At the DFT-LDA level, pilsenite (Bi4Te3) (R-3m) shows a calculated band gap of 0.00 eV.
According to TASK, CuLa$_2$LiO$_2$S$_2$ (P$\bar{4}$m2) has a calculated band gap of 3.00 eV.
At the r²SCANh level, CdMgK$_2$As$_2$ (P$\bar{4}$m2) shows a calculated band gap of 1.48 eV.
According to BLYP, Ga$_3$AgSc$_2$ (Pmm2) (at a pressure of 4 GPa) has a calculated band gap of 0.00 eV.
At the PBEsol+DMFT level, TiLuGe (P4/nmm) shows a calculated band gap of 0.00 eV.
According to DFT (PBEsol), ScLaGe$_2$ (Amm2) has a calculated band gap of 0.00 eV.
According to HSE06 hybrid DFT, Ga$_2$In$_2$YN$_5$ (Imm2) has a calculated band gap of 1.50 eV.
According to TASK, MgSr$_2$Sb$_2$ (Cmc2$_1$) (-0.8% strain applied along the [001] axis) has a calculated band gap of 1.90 eV.
According to HSE06 hybrid DFT, Ga$_3$RuCaLi (R3m) (biaxially strained by +0.75% in the (0001) plane) has a calculated band gap of 0.00 eV.
According to HSE06 hybrid DFT, GeSO (Cm) has a calculated band gap of 1.99 eV.
According to DD-RSH-CAM, GaIrS (Pmn2$_1$) has a calculated band gap of 1.01 eV.
At the HSE06 hybrid DFT level, PdOsSb (F$\bar{4}$3m) shows a calculated band gap of 0.00 eV.
According to DD-RSH-CAM, BaAg2SiTe2SSe (Cm) has a calculated band gap of 1.86 eV.
At the r²SCAN+D4 level, Al$_4$Se$_3$S$_3$ (Cm) (-0.5% strain applied along the [001] axis) shows a calculated band gap of 1.90 eV.
At the HISS level, In4As3N (Pm-3m) shows a calculated band gap of 0.00 eV.
According to HSE06 hybrid DFT, CoV$_2$Si$_2$ (Immm) has a calculated band gap of 0.00 eV.
At the MS2 level, Ba2AuAs (R-3m) shows a calculated band gap of 0.68 eV.
According to HSE12s, TiNiCuAl (F-43m) (+1% biaxial strain in the (001) plane) has a calculated band gap of 0.00 eV.
According to HSE06 hybrid DFT, SnInCuTe$_3$Se (P1) has a calculated band gap of 1.12 eV.
As measured, unstrained SnSrO3 (perovskite, Pnma) has an optical gap of 4.06 eV. At the HSE06 hybrid DFT level, SnSrO$_3$ (Cmcm) (+0.8% strain applied along the [100] axis) shows a calculated band gap of 4.03 eV.
When GaP (zincblende, F-43m) is measured, the band gap is 2.27 eV (300 K, indirect). At the HSE06 hybrid DFT level, GaP (P-6m2) shows a calculated band gap of 0.00 eV.
At the r2SCAN meta-GGA level, PbGe$_2$ (Imm2) shows a calculated band gap of 0.00 eV.
At the r2SCAN meta-GGA level, MgZn4Te5 (I-4m2) shows a calculated band gap of 1.92 eV.
As measured, PbO (tetragonal alpha-PbO, P4/nmm) has a band gap of 1.9 eV (optical measurement). According to r2SCAN meta-GGA, PbO (P2$_1$3) has a calculated band gap of 2.64 eV.
According to r²SCAN+rVV10+SOC, NbBi$_2$KO$_6$ (C2/m) has a calculated band gap of 2.84 eV.
At the DD-r²SCANH level, CdSr$_2$AsSb (Cmc2$_1$) ((010) biaxial strain, ε$_∥$ = +1.5%, ε$_⊥$ = 0) shows a calculated band gap of 1.09 eV.
At the mBJ level, Ba2GaNbO6 (I4/mmm) (on the lattice of Sr2GaNbO6) shows a calculated band gap of 4.30 eV.
According to DFT (PBEsol), Al$_3$B$_2$NP$_4$ (R3m) (same cell size and shape as Ga$_3$B$_2$NP$_4$) (remark: doubtful: the gap is so narrow that the bands may be crossed or inverted) has a calculated band gap of 0.06 eV.
At the DFT-LDA level, Cd$_2$PdY$_3$ (P4/mmm) shows a calculated band gap of 0.00 eV.
According to MS2, VRh (Cmmm) (+1.5% biaxial strain in the (100) plane) has a calculated band gap of 0.00 eV.
At the r²SCAN+SOC level, Ta$_3$TiC$_2$P$_2$ (P3m1) (same cell size and shape as TiV$_3$C$_2$P$_2$) shows a calculated band gap of 0.00 eV.
According to r²SCANh, HgZn3S4 (Cm) (at 1 GPa) has a calculated band gap of 2.26 eV.